orthorhombic Br4Cu2KNa (I222) by PET-OMat-S (machine-learned potential) => bulk modulus 10 GPa
As2Se3 (C2/m), -0.5% uniaxial strain along [010] by MACE-MPA-0+D3(BJ) (machine-learned potential) (remark: without LO-TO splitting) => highest-frequency Γ mode without LO–TO splitting 242 cm^-1
tetragonal BiCdCs (P4/nmm), shear strain of +5.4% between the [100] and [001] directions by PBEsol => computed VBM–CBM gap 0.00 eV
tetragonal Al2MgSe4 (I-4) by LDA (remark: doubtful) => hole conductivity effective mass (directional harmonic mean) 0.473 mₑ
Al2B4N5Sb (R3) by PBEsol+D3(BJ) => computed direct band gap 2.623 eV
Ga3AlP4 (Amm2) by rVV10 => computed direct band gap 1.618 eV
cubic Ag7Pd (Fm-3m) by r2SCAN => E_form -0.04 eV/atom
tetragonal Al2AsBi3In2 (P-4m2) by PBE0 (remark: doubtful: the run may have ended in a false, metastable or unconverged electronic or spin state) => computed VBM–CBM gap 0.00 eV
trigonal F6HgInMo (P312), lattice fixed to that of MoZnInF6 by mBEEF => computed VBM–CBM gap 0.57 eV
orthorhombic strontium aluminate (SrAl2O4) (Pnma), P = 10 GPa by vdW-DF3-opt1 => computed VBM–CBM gap 4.61 eV [observed: SrAl2O4 (P21) at ambient pressure: optical gap 6.5 eV (onset of fundamental absorption in VUV spectra)]
rhombohedral Mn2RuTi2 (R-3m) by MACE-MPA-0 (machine-learned potential) (remark: doubtful: it relaxed to a cell whose proportions differ from the given one's by over 8%) => E_form -0.17 eV/atom
MgGeP2 (I-42d) by r2SCAN (remark: without LO-TO splitting) => highest-frequency Γ mode without LO–TO splitting 389 cm^-1
tetragonal FeNiPt (I4mm), ε_biax = +2.4% in the (110) plane by LDA => cell volume per atom 12.3 Å^3/atom
tetragonal lead(IV) chloride (PbCl4) (I-42m), P = 1.5 GPa by rVV10 => cell volume per atom 27.2 Å^3/atom [observed: PbCl4 (C2/c) at ambient pressure: volume 30.40 Å³/atom (150 K, diffraction)]
monoclinic Ba2CdO3 (C2/c), lattice fixed to that of Ba2ZnO3 by HSE06 => computed VBM–CBM gap 3.75 eV
tetragonal indium antimonate (InSbO4) (I4_1/amd), lattice fixed to that of InPO4 by DD-RSH-CAM => computed VBM–CBM gap 4.93 eV